Within r²SCAN, Nb2HfO7 [Pa-3] is found to have a lattice constant a of 9.195 Å, a mass density of 4.069 g cm⁻³, an average nearest-neighbor distance of 1.856 Å, a shortest Hf–neighbor distance in the first coordination shell of 2.069 Å and a distance from hafnium to the furthest atom in its first coordination sphere of 2.069 Å. TaPd2Pt [P4/mmm] was studied in r²SCAN, where its mass density equals 15.87 g cm⁻³, its average nearest-neighbor distance equals 2.764 Å, its lattice constant a equals 3.909 Å, its c lattice constant equals 4.034 Å and its mean distance between the tantalum site and the 12 closest atoms equals 2.794 Å. Au2BaP4 [Fddd] was studied in HISS, where its calculated direct gap Eg,dir equals 1.345 eV. Within mBEEF, GaZnHfMg [Pmmm] (ε_biax = +0.75% in the (010) plane) is found to have a mean atomic volume of 17.3 Å³/atom. Within r²SCAN, Pb2GaNbO6 [P4/mmm] is found to have a mass density of 8.854 g cm⁻³, an average nearest-neighbor distance of 2.115 Å, a lattice constant a of 3.982 Å, a c lattice constant of 7.962 Å and a mean distance between the gallium site and the 6 closest atoms of 1.996 Å. Within r²SCAN, ZnHgSnGeP4 [I-4] is found to have a mean atomic volume of 22.5 Å³/atom. Within r²SCAN, CuAuZnGeSe4 [I-4] (on the lattice of CuAuZnGeS4) is found to have an average nearest-neighbor distance of 2.317 Å and a mean distance between the selenium site and the 4 closest atoms of 2.345 Å. Within LDA, Ca2HgPb [Fm-3m] (remark: without LO-TO splitting) is found to have a top zone-centre optical mode of 185 cm⁻¹. delafossite AlAgO2 [R-3m] (ε_biax = +1% in the (0001) plane) was studied in LDA, where its calculated Eg equals 1.68 eV. As measured, unstrained AlAgO2 (3-layer polytype, R-3m) has a band gap of 3.2 eV (powder, diffuse reflectance). Ga2Li2ScCa [P-3m1] was studied in GGA-PBEsol, where its mean atomic volume equals 20.1 Å³/atom. Pt2ZrCa [P4/mmm] was studied in GGA-PBEsol, where its mean atomic volume equals 19.8 Å³/atom. AgScTe2 [P-4m2] was studied in TPSSh, where its calculated direct gap Eg,dir equals 2.552 eV. Within HSE06, SnCu5 [C2/m] is found to have a formation energy per atom of -0.01 eV/atom. VNb3CN2 [Immm] was studied in MACE-MPA-0 (machine-learned potential) (remark: without LO-TO splitting), where its top zone-centre optical mode equals 629 cm⁻¹. C11b PdTi2 (-1.5% strain applied along the [100] axis) was studied in MS1, where its mean atomic volume equals 15.9 Å³/atom. In the lab, unstrained PdTi2 (I4/mmm) shows a volume of 16.00 Å³/atom (diffraction). In2BP3 [I-4m2] was studied in PET-MAD-S 1.6 (machine-learned potential), where its formation energy per atom equals -0.06 eV/atom. Within PET-MAD-S 1.6+D3(BJ) (machine-learned potential), rhombohedral Se [R-3] (remark: doubtful: it relaxed to a cell whose proportions differ from the given one's by over 8%; without LO-TO splitting) is found to have a top zone-centre optical mode of 225 cm⁻¹. Experiment gives Se (trigonal, P3121) a highest zone-centre phonon of 237 cm⁻¹ (A1 Raman). Fe2Si [P-3m1] was studied in SevenNet-l3i5 (machine-learned potential), where its lowest optical-branch frequency at the BZ center (negative for an imaginary mode) equals 153.8 cm⁻¹. Pt3Nb [Pm-3m] was studied in LDA+SOC, where its calculated Eg equals 0.00 eV. Within MS1, In2PdLa [Fm-3m] is found to have a mean density of states in a window of roughly ±0.4 eV centred on EF of 0.471 states/eV per atom. TiNb [Cmmm] was studied in HSE12, where its mean density of states in a window of roughly ±0.2 eV centred on EF equals 1.108 states/eV per atom and its Fermi-surface average of vF equals 4.534 10⁵ m/s. ZnPdY2O6 [R-3] was studied in GGA-PBEsol (remark: without LO-TO splitting), where its top zone-centre optical mode equals 627 cm⁻¹. Within GGA-PBEsol, ZnSr2O2ClBr [I4mm] (remark: without LO-TO splitting) is found to have a top zone-centre optical mode of 493 cm⁻¹. ordered AlAs0.5Sb0.5 [I-42d] was studied in r²SCAN, where its mean atomic volume equals 26.0 Å³/atom.